First-principles data

With PET-MAD-S 1.6+D3(BJ) (machine-learned potential), we obtain for monoclinic BSCl (space group #11) an E$_{f}$ of -0.81 eV atom⁻¹.
Calculations on rhombohedral intermetallic Ca$_{2}$Rh$_{3}$Ni (space group #166) (+2% [1$\bar{1}$00] uniaxial strain) with r²SCAN+rVV10 yield a density of states N(E) averaged over approximately E$_{F}$ ± 0.2 eV of 0.805 states/eV per atom, a strain-induced change in total energy of 3.024 meV per atom and an axial stress under uniaxial loading (tensile positive) of 2.946 GPa.
Calculations on monoclinic strontium peroxide (space group #15) with r2SCAN meta-GGA yield a cell length a of 7.253 Å, a lattice parameter b of 3.824 Å, a lattice constant c of 7.454 Å, a volumetric mass density of 4.386 g/cm^3, an average nearest-neighbor distance of 1.854 Å and an interaxial angle β in the conventional cell of 118.8 deg. In experiments on SrO2 (tetragonal, I4/mmm), the density is 4.78 g/cm³ (298 K).
Calculations on tetragonal ordered Mg$_{0.2}$Cd$_{0.8}$Se (space group #119) with r2SCAN meta-GGA yield a bulk modulus of 52 GPa.
Calculations on tetragonal barium ruthenium phosphide (BaRuP) (space group #129) with AM05 yield an E$_{f}$ of -0.90 eV atom⁻¹.
With GGA-PBEsol, we obtain for Hf2Ti2As (space group P-3m1) a bulk modulus of 110 GPa.
Calculations on orthorhombic CsHO (space group #36) (+1.5% (001) biaxial strain) with HSE06 hybrid DFT yield a volume of 19.7 Å^3/atom.
Calculations on monoclinic VTi$_{3}$Si$_{2}$Ge$_{2}$ (space group #6) (in the ZrTi$_{3}$Si$_{2}$Ge$_{2}$ lattice) with GGA-PBEsol yield a total EPC strength λ of 0.318 and a conduction-electron mean free path at 300 K of 4.219 nm.
Calculations on monoclinic Sn$_{2}$Ge$_{4}$Se$_{2}$Te$_{3}$S (space group #8) with GGA-PBEsol (remark: doubtful: the gap is so narrow that the bands may be crossed or inverted) yield a computed electronic band gap of 0.06 eV.
Calculations on monoclinic Al$_{2}$S$_{2}$IBr (space group #8) (+3.6% shear, axes [010] and [100]) with HSE06+D3 yield a computed min. direct gap of 2.845 eV, a strain-induced change in total energy of 0.632 meV per atom and a shearing stress (τ) of 0.187 GPa.
Calculations on monoclinic HgSb$_{2}$Se$_{2}$Cl$_{2}$ (space group #12) (under biaxial strain of +2.4% in the (001) plane, other dimensions fixed) with PET-OMAD-S+D3(BJ) (machine-learned potential) yield a strain-induced change in total energy of 6.672 meV per atom and a mean in-plane stress σ$_{∥}$ (positive = tensile) of 1.628 GPa.
Calculations on hexagonal intermetallic Mo$_{3}$Rh$_{2}$Co (space group #187) (at 2 GPa) with SCAN yield a net spin moment of 0.17 μB per atom.
With r2SCAN meta-GGA, we obtain for K2NiF4-type Sr$_{2}$VO$_{4}$ (+1% (001) biaxial strain) a volume of 13.2 Å^3/atom. As measured, unstrained Sr2VO4 (I4/mmm) has a volume of 13.22 Å³/atom (diffraction).
Calculations on tetragonal intermetallic Zr$_{2}$Co (space group #139) with HSE06 hybrid DFT yield a net spin moment of 0.48 μB per atom.
With PET-OMat-S+D3(BJ) (machine-learned potential), we obtain for BiSb3S4TeSe (space group Cm) a bulk modulus of 32 GPa.
With HSE06 hybrid DFT, we obtain for tetragonal Pt$_{2}$Ni$_{2}$GeSi (space group #99) a volume of 13.0 Å^3/atom.
With optB88-vdW, we obtain for tetragonal cadmium cobalt phosphide (CdCo$_{2}$P$_{2}$) (space group #139) (-0.75% (100) biaxial strain) a density of states N(E) averaged over approximately E$_{F}$ ± 0.2 eV of 0.682 states/eV per atom, a strain-induced change in total energy of 1.128 meV per atom and a mean in-plane stress σ$_{∥}$ (positive = tensile) of -1.717 GPa.
With r2SCAN meta-GGA, we obtain for cubic intermetallic Ag$_{3}$Pd (space group #221) a volume of 16.6 Å^3/atom.
Calculations on monoclinic AgIn$_{2}$NiBiSb (space group #5) with GGA-PBEsol yield a volume of 21.3 Å^3/atom.
With HSE06 hybrid DFT, we obtain for CuSeO3 (space group P21/m) a largest local magnetic moment (spin contribution) of 0.750 μ_B. When CuSeO3 (P21/c) is measured, the ordered moment is 0.73 μB (for Cu, the larger of two copper sites' moments, at 1.5 K, by neutron diffraction, on a powder and a single crystal).
Calculations on rhombohedral magnesium cadmium zinc oxide (Mg$_{2}$CdZn$_{2}$O$_{5}$) (space group #166) with GGA-PBEsol yield a bulk modulus of 166 GPa.
Calculations on rhombohedral KRhTeSe (space group #160) with PET-OMat-S (machine-learned potential) yield a volume of 26.2 Å^3/atom.
Calculations on tetragonal intermetallic HfCuGa$_{2}$ (space group #123) with r²SCAN-L yield a volume of 15.7 Å^3/atom.
Calculations on BaAu2In (space group R-3m) with r2SCAN meta-GGA yield an E$_{f}$ of -0.64 eV atom⁻¹.
Calculations on ZnSnP2 (space group P-4m2) (+1.6% biaxial strain in the (001) plane) with r2SCAN meta-GGA yield an out-of-plane strain ε$_{⊥}$ for the (001) orientation of -1.596 %.
With MACE-MPA-0 (machine-learned potential), we obtain for orthorhombic cadmium platinum tin oxide (CdPtSn$_{2}$O$_{6}$) (space group #65) (uniaxial [001] strain of +1.5%, laterally clamped) a strain-induced change in total energy of 1.993 meV per atom and an axial stress under uniaxial loading (tensile positive) of 3.191 GPa.
Calculations on NbVF6 (space group I4/mmm) (+0.5% uniaxial strain along [110]) with GGA-PBEsol yield an avg. transverse strain ε$_{T}$ of -0.033 %.
Calculations on monoclinic intermetallic BaSrAu$_{2}$Sn (space group #5) with SevenNet-l3i5 (machine-learned potential) yield an ω$_{max}$(Γ) of the simulation cell of 93.58 cm⁻¹ and an E$_{mix}$ (ref. Ba$_{2}$Au$_{2}$Sn and Sr$_{2}$Au$_{2}$Sn, both Immm) of 8.481 meV per atom.
With HSE06 hybrid DFT, we obtain for tetragonal intermetallic CuAg$_{2}$Sn (space group #139) a density of states N(E) averaged over approximately E$_{F}$ ± 0.2 eV of 0.235 states/eV per atom, a G$_{Hill}$ of 13.74 GPa, a Hill-averaged Young's modulus of 39.16 GPa, a second-order elastic constant C$_{11}$ of 98.95 GPa, a second-order elastic constant C$_{12}$ of 97.88 GPa and a second-order elastic constant C$_{13}$ of 69.61 GPa.
Calculations on tetragonal intermetallic LaCoGa$_{5}$ (space group #123) with r2SCAN meta-GGA (remark: without LO-TO splitting) yield a highest phonon wavenumber at q = 0 (without LO–TO splitting) of 232 cm⁻¹.
With r2SCAN meta-GGA, we obtain for tetragonal intermetallic Pd$_{2}$AgZn (space group #123) a ρλ along the c-axis of 11.68 10⁻¹⁶ Ω m².
Calculations on monoclinic ordered Rb$_{1.25}$K$_{0.75}$S (space group #6) with DFT-LDA yield a volume of 30.2 Å^3/atom.